{"formula": "Co3Ta", "sg": "I4/mmm, tetragonal", "case": "(100) surface plane, 5.4 Å thick film", "xc": "GGA-PBEsol", "average DOS within approximately ±0.2 eV of the Fermi level [states/eV per atom]": 1.487, "DOS spin polarization near EF [%]": -33.05, "largest local spin magnetic moment μ_spin [Bohr magnetons]": 1.490}
{"formula": "Cu2V3", "sg": "I4/mmm, tetragonal", "case": "zinc dopant on a copper site (Zn_Cu), site fraction 1/10", "xc": "HSE", "average DOS within approximately ±0.4 eV of the Fermi level [states/eV per atom]": 0.505}
{"formula": "Th2Al2C3", "sg": "Pnnm", "case": "(010) surface, 11.5 Å film", "xc": "GGA-PBEsol", "workfunction [eV]": 3.28}
{"formula": "Ge2Si13C", "sg": "Cm, monoclinic", "case": "phosphorus dopant on a silicon site (P_Si) (site 13 of 13), site fraction 1/39", "xc": "PET-OMat-S (machine-learned potential)", "energy of substitution [eV]": -0.06}
{"formula": "GaIn3Zr12", "sg": "P4/mmm, tetragonal", "xc": "HISS", "average DOS within approximately ±0.4 eV of the Fermi level [states/eV per atom]": 0.706}
{"formula": "Co7PdSi2Ge2", "sg": "Pm, monoclinic", "case": "neutral cobalt vacancy (V_Co) (site 7 of 7), pure-element reservoirs, 24-atom supercell", "xc": "r2SCAN+rVV10", "remark": "doubtful: it includes the strain energy of another functional's geometry", "ΔEf [eV]": 1.38}
{"formula": "BiSnIn2Au", "sg": "P3m1, trigonal", "xc": "r²SCAN", "cell parameter a [Å]": 4.535, "c-axis length [Å]": 7.675, "density ρ [g/cm3]": 9.161, "mean nearest-neighbor separation [Å]": 2.869, "minimum atomic pair distance r_min [Å]": 2.784}
{"formula": "P2Se", "sg": "P21/m", "case": "Si substituting for P (next to 3 P), 1 in 16", "xc": "r2SCAN+D3(BJ)", "theoretical largest energy gap near the Fermi level [eV]": 0.242, "theoretical ε(lowest unoccupied) − ε(highest occupied) [eV]": 0.000}
{"formula": "Pt8Ca3Sr", "sg": "Cm, monoclinic", "case": "lanthanum dopant on a calcium site (La_Ca) (next to 1 Ca, 12 Pt and 3 Sr), site fraction 1/9", "xc": "GGA-PBEsol", "average DOS within approximately ±0.4 eV of the Fermi level [states/eV per atom]": 0.582}
{"formula": "Zn2MgO3", "sg": "P-3m1, trigonal", "case": "(11-20) surface plane, 7.5 Å thick film", "experiment": "Zn2MgO3 (alloy, P63mc): band gap 3.99 eV (film, optical transmission)", "xc": "HSE", "theoretical band gap [eV]": 2.02}
{"formula": "MoW3", "sg": "P4/nmm, tetragonal", "case": "(100) surface plane, 7.9 Å thick film", "xc": "HSE", "remark": "doubtful: the cells may differ in a second way, such as a distortion that only some of them made, so their differences needn't come from the stated change", "average DOS within approximately ±0.2 eV of the Fermi level [states/eV per atom]": 0.648}
{"formula": "kesterite CZGS", "case": "manganese dopant on a zinc site (Mn_Zn), site fraction 1/5", "xc": "GGA-PBEsol", "energy of substitution [eV]": 0.64}
{"formula": "Zn3Rh4Sb", "sg": "I4/mmm, tetragonal", "xc": "PET-OMAD-S (machine-learned potential)", "remark": "without LO-TO splitting", "top zone-centre optical mode [cm^-1]": 227}
{"formula": "Cu7Ag3", "sg": "P4/mmm, tetragonal", "case": "(101) surface plane, 5.6 Å thick film", "xc": "HSE", "remark": "doubtful", "workfunction [eV]": 4.24}
{"formula": "CuSn2S4", "sg": "I41/amd", "case": "Zn substituting for Cu, 1 in 4", "xc": "OFR2", "average DOS within approximately ±0.4 eV of the Fermi level [states/eV per atom]": 0.405}
{"formula": "Nb2TaSi6", "sg": "C222, orthorhombic", "xc": "r²SCAN", "average DOS within approximately ±0.4 eV of the Fermi level [states/eV per atom]": 0.294}